First-principles data

GeSi2O6 [C2, No. 5] | PBEsol | lattice constant a 8.666 Å | b lattice parameter 4.931 Å | unit-cell edge length c 5.511 Å | density 3.170 g/cm3 | nearest-neighbor distance averaged over all atoms 1.639 Å | lattice angle β of the conventional cell 90.64 °
In5AlN5P [P3m1, No. 156] | HSE03 (remark: doubtful: the step to a band edge, which was taken from another method's bands, may not hold here) | calculated VBM–CBM gap 0.00 eV
Y2Sc2AlN5 [R-3m, No. 166] | MACE-MPA-0+D3(BJ) (machine-learned potential) | VRH shear modulus G 130.0 GPa | VRH-averaged elastic modulus E 317.2 GPa | C11 355.7 GPa | C12 111.0 GPa | C13 88.10 GPa | C33 416.7 GPa
tr6-calcium disilicide | LAK | mean density of states in a window of roughly ±0.2 eV centred on EF 0.127 states/eV per atom
AgGaOTe [R3m, No. 160], at 2 GPa | LDA | mean atomic volume 17.1 Å³ per atom
RuCo4Si10 [Immm, No. 71] | PBE (remark: without LO-TO splitting) | highest-frequency Γ mode without LO–TO splitting 411 1/cm
Mg2AsBr [R3m, No. 160], at 8 GPa | vdW-DF-cx | mean atomic volume 23.4 Å³ per atom
Sn2BiNbO6 [Amm2] | r2SCAN (remark: doubtful) | conduction-band effective mass 1.36 m0
GdN [Fm-3m] | WC | mean density of states in a window of roughly ±0.2 eV centred on EF 0.060 states/eV per atom | DOS spin polarization near EF 71.23 % | max. atomic spin moment ms 6.951 μB; vs experiment: GdN (Fm-3m): ordered moment 7 μB (film, 79.4 nm, for Gd, SQUID saturation magnetisation)
ZrMoN2 [P-3m1, No. 164], -1% uniaxial strain along [0001] | PBEsol | mean atomic volume 10.8 Å³ per atom
LuYO3 [P3m1], +2% biaxial strain in the (0001) plane | PBEsol (remark: doubtful) | longest Lu bond length in the first coordination shell 2.166 Å
In2GaN3 [I4/mmm, No. 139] | PBEsol | bulk modulus B 184 GPa